{"formula": "layered lithium nickel dioxide", "xc": "TPSS", "net moment [μB/atom]": 0.25}
{"formula": "MgCd₃Se₄", "sg": "C2/m, #12", "case": "+2% [100] uniaxial strain", "xc": "DFT-PBEsol", "density of states within about 0.2 eV of the Fermi level [states/eV per atom]": 0.143, "energy relative to the unstrained cell [meV/atom]": 2.084, "uniaxial stress, positive in tension [GPa]": 1.623}
{"formula": "Nb₂SbO₇F", "sg": "Cmmm, #65", "xc": "SevenNet-l3i5 (machine-learned potential)", "energy of formation [eV/atom]": -2.21}
{"formula": "Cs₄CdIn₂Cl₁₂", "sg": "R3̄m, #166", "case": "lattice parameters set to Cs₄CdBi₂Cl₁₂ values", "xc": "DFT-PBEsol", "mean electron mass [m_e]": 0.36}
{"formula": "CrCoGe", "sg": "P63/mmc", "xc": "DFT (LDA)", "remark": "doubtful: it includes the strain energy of another functional's geometry", "energy of formation [eV/atom]": -0.11}
{"formula": "Sc₄AsTeSe₃", "sg": "P1, #1", "case": "Cm-type ordering", "xc": "DFT-r2SCAN", "volume [Å³/atom]": 23.6}
{"formula": "Ti₂NbWC₃", "sg": "Cm, #8", "case": "+2.4% biaxial strain in (001), no Poisson relaxation", "xc": "DFT-r2SCAN", "energy relative to the unstrained cell [meV/atom]": 20.84, "mean in-plane stress, positive in tension [GPa]": 11.52}
{"formula": "Zr₆RuGa₂", "sg": "P6̄2m, #189", "xc": "HSEsol", "remark": "without LO-TO splitting", "top optical phonon [cm-1]": 221}
{"formula": "FeMgSe", "sg": "P-3m1", "xc": "r²SCAN+D3(BJ)+SOC", "net moment [μB/atom]": 0.91}
{"formula": "Nb₄MoGa", "sg": "P4/mcc, #124", "xc": "DFT-PBEsol", "bulk modulus [GPa]": 179}
{"formula": "SnPb3O6", "sg": "R3", "xc": "DFT-HSE06", "theoretical band gap [eV]": 2.84}
{"formula": "CrRu₈", "sg": "I4/mmm, #139", "xc": "DFT-HSE06", "lowest optical phonon at the zone centre (negative if imaginary) [cm⁻¹]": 104.6}
{"formula": "In2Sn3S3Te3", "sg": "R3m", "xc": "r²SCAN+rVV10", "energy of formation [eV/atom]": -0.42}
{"formula": "C₇H₅F₂NO", "sg": "P2₁, #4", "case": "4 GPa", "xc": "HSE06+BSE", "binding energy of the lowest direct exciton [eV]": 1.703, "refractive index at 589 nm with excitons": 1.961}
{"formula": "Y₂Zn₁₇", "sg": "R3̄m, #166", "xc": "DFT-PBEsol", "volume [Å³/atom]": 15.2, "observed": "volume 16.07 Å³/atom (diffraction)"}
{"formula": "Gd3Co2Zn", "sg": "P4/mmm", "case": "on the lattice of Lu3Co2Zn", "xc": "DFT-HSE06", "theoretical band gap [eV]": 0.00}
{"formula": "Fe₅GaSn₂", "sg": "I4/mmm, #139", "xc": "PBEsol+DMFT", "theoretical band gap [eV]": 0.00}
{"formula": "WCo₃Ni₄", "sg": "I4/mmm, #139", "xc": "EAM (force field)", "remark": "without LO-TO splitting", "top optical phonon [cm-1]": 310}
{"formula": "C₅H₃At₂N", "sg": "Fmm2, #42", "xc": "PET-MAD-S 1.6+D3(BJ) (machine-learned potential)", "lowest optical phonon at the zone centre (negative if imaginary) [cm⁻¹]": 34.85}
{"formula": "Tl₂PdF₃Br", "sg": "Amm2, #38", "case": "sheared by +2.25% between the [001] and [100] axes", "xc": "PET-OMAD-S (machine-learned potential)", "energy relative to the unstrained cell [meV/atom]": 0.229, "shear stress [GPa]": 0.153}
{"formula": "Ir₃Pt₂Al₅", "sg": "P4/mmm, #123", "case": "+2% isotropic strain within the (001) plane", "xc": "DFT-r2SCAN", "lattice constant a [Å]": 2.988, "lattice constant c [Å]": 15.59, "density [g/cm³]": 13.15, "mean distance to the nearest neighbour [Å]": 2.616, "shortest distance from Pt to its first shell of neighbours [Å]": 2.628, "longest distance from Pt to its first shell of neighbours [Å]": 3.312}
{"formula": "Cs₂Au₂HfSe₄", "sg": "C222, #21", "case": "lattice parameters set to Cs₂Ag₂HfSe₄ values", "xc": "DFT (LDA)", "remark": "doubtful", "hole mass (harmonic mean over directions) [m_e]": 0.758}
{"formula": "HfPt₂S₃Se₃", "sg": "P3m1, #156", "xc": "r²SCAN+D3(BJ)", "hole mass (harmonic mean over directions) [m_e]": 0.354, "shear modulus (Hill average) [GPa]": 32.21, "Young's modulus (Hill average) [GPa]": 78.12, "elastic constant C11 [GPa]": 172.5, "elastic constant C12 [GPa]": 43.84}
{"formula": "S", "sg": "P21/c", "case": "-1% biaxial strain in the (010) plane", "xc": "rev-vdW-DF2", "volume [Å³/atom]": 23.6, "observed": "unstrained S (P21/c): volume 26.50 Å³/atom (diffraction)"}